Computed values

DFT-r2SCAN gives LiCa6NiMn2O12 [R32] a theoretical energy gap of 0.66 eV.
DFT-HSE06 predicts that Sr2V3O9 [Cc] has a theoretical energy gap of 3.22 eV.
r²SCAN+U predicts that SrNiIrO6 [P-31c] has a theoretical energy gap of 0.61 eV.
r²SCAN+U gives Ni2MoO6 [P-3] a theoretical energy gap of 1.43 eV.
DFT-HSE06 predicts that Fe7Al27N34 [C222] has a theoretical energy gap of 2.16 eV.
r²SCAN+rVV10 gives Sc4FePd3Sb4 [P-43m] a theoretical energy gap of 0.00 eV.
r²SCAN+rVV10 predicts that V2MoS6 [P63/mcm] has a theoretical energy gap of 0.00 eV.
GW (G0W0@r²SCAN) gives takedaite (Ca3(BO3)2) a theoretical energy gap of 7.93 eV.
DFT-r2SCAN gives ScNbGa [P4/nmm] a theoretical energy gap of 0.00 eV.
r²SCAN+U gives SrCuO2 [Cmcm] a theoretical energy gap of 1.81 eV. Measurements on SrCuO2 (Cmcm) find a band gap of 1.42 eV (single crystal, 300 K, polarized absorption).
DFT-HSE06 predicts that K2TlBi2F10 [P2_1/c] has a theoretical energy gap of 2.63 eV.
DFT-HSE06 predicts that LiBe2AlO4 [P3m1] has a theoretical energy gap of 8.98 eV.
r²SCAN+U gives Fe3O4 [C2/m] a theoretical energy gap of 0.87 eV.
DFT-r2SCAN gives ilmenite-type KSbO3 a theoretical energy gap of 3.60 eV.
DFT-HSE06 gives La2CuTiO6 [C2/c] a theoretical energy gap of 3.03 eV.
r²SCAN+rVV10 predicts that ZnAlPO [P1] has a theoretical energy gap of 0.54 eV.
DFT-r2SCAN gives Cu3O2(BO3) [P21/c] a theoretical energy gap of 0.38 eV.
r²SCAN+rVV10 gives Ti2Se5 [C2/m] a theoretical energy gap of 0.08 eV.
r²SCAN+U+rVV10 predicts that scacchite (MnCl2) [R-3m] has a theoretical energy gap of 3.92 eV.
DFT-HSE06 gives BiUO4 [R-3m] a theoretical energy gap of 2.83 eV.
DFT-HSE06 predicts that AlGe3N5 [C2/m] has a theoretical energy gap of 2.63 eV.
DFT-HSE06 predicts that CrWN2 [P-3m1] has a theoretical energy gap of 0.00 eV.
DFT-r2SCAN predicts that Na2Hg3Ge2 [R-3m] has a theoretical energy gap of 0.69 eV.
DFT-HSE06 gives Ra2TiO4 [P2_1/c] a theoretical energy gap of 5.27 eV.